First-principles data

MACE-MPA-0 (machine-learned potential) predicts that the (11-20) surface plane of rhombohedral SnPb3O6 in R-3 (slab thickness = 8.9 Å) has a specific surface energy of 0.6 J/m^2.

DFT (PBEsol) gives a bismuth atom occupying a titanium lattice site in hexagonal GaTi2N in P6_3/mmc (sublattice concentration 1/16) a mean density of states in a window of roughly ±0.4 eV centred on E_F of 0.467 states/eV per atom.

OFR2 gives Al substituting for Ti in 1T-TiTe2 in P-3m1 (1 in 9) (remark: doubtful: it includes the strain energy of another functional's geometry) a substitution energy E_sub of 1.7 eV.

WC predicts that a neutral cobalt-on-ruthenium antisite defect in cubic CoRuMgSi in F-43m (32-atom host supercell) has a mean density of states in a window of roughly ±0.4 eV centred on E_F of 0.621 states/eV per atom.

optB88-vdW predicts that a neutral tellurium vacancy defect (site 2 of 3) in tetragonal HgCd2Te3 in P-4m2 (24-atom cell, chemical potentials of the pure elements) (remark: doubtful: it includes the strain energy of another functional's geometry) has a defect formation enthalpy ΔH_f of 1.5 eV.

WC predicts that a (110) thin film of FeCo (~8 Å thick) has a mean density of states in a window of roughly ±0.2 eV centred on E_F of 0.690 states/eV per atom, a spin polarisation near the Fermi level of -54.28 % and a maximum local spin moment of 2.823 μ_B.

TM predicts that hexagonal SnPtSc in P-62m has a theoretical energy gap of 0.0 eV.

hybrid DFT (HSE06) predicts that a (11-20) film of ZrTa2WC4 (about 8 Å thick, with Hf for the outermost Ta) has a vacuum work function of 3.3 eV.

DFT (LDA) gives an indium atom occupying a cadmium lattice site in monoclinic ordered Mg0.25Cd0.5Zn0.25O in C2/m (sublattice concentration 1/8) (remark: doubtful: it includes the strain energy of another functional's geometry) a substitution energy E_sub of -0.4 eV.

DFT (r2SCAN) predicts that a neutral nitrogen-on-carbon antisite defect (next to 5 Hf and 1 Ta) in monoclinic TaHf4C3N2 in Cm (30-atom cell, chemical potentials of the pure elements) has a defect formation enthalpy ΔH_f of -1.2 eV.

BEEF-vdW gives monoclinic ordered MgYRh2Sn0.5Si1.5 in Cm a mean density of states in a window of roughly ±0.4 eV centred on E_F of 0.471 states/eV per atom.

HSEsol gives a selenium atom occupying a tellurium lattice site in tetragonal Hf3Te2 in I4/mmm (sublattice concentration 1/10) a mean density of states in a window of roughly ±0.4 eV centred on E_F of 0.381 states/eV per atom.

DFT (r2SCAN) gives β-PbO2 in P42/mnm a V/N of 14 A^3/atom. In experiments on it, the volume is 13.87 Å³/atom (diffraction).

HSE12s predicts that a magnesium atom occupying a zirconium lattice site in tetragonal ZrS in P4/nmm (25% Mg doping) has a mean density of states in a window of roughly ±0.4 eV centred on E_F of 0.215 states/eV per atom.

PET-OMAD-S (machine-learned potential) gives the (110) surface plane of tetragonal GaSrBa2 in P4/mmm (slab thickness = 14.5 Å) a specific surface energy of 0.3 J/m^2.

AM05 predicts that a cadmium atom occupying a mercury lattice site (site 5 of 5) in monoclinic ordered HgSe0.2Te0.8 in Cm (sublattice concentration 1/15) (remark: doubtful: it includes the strain energy of another functional's geometry) has a substitution energy E_sub of -0.4 eV.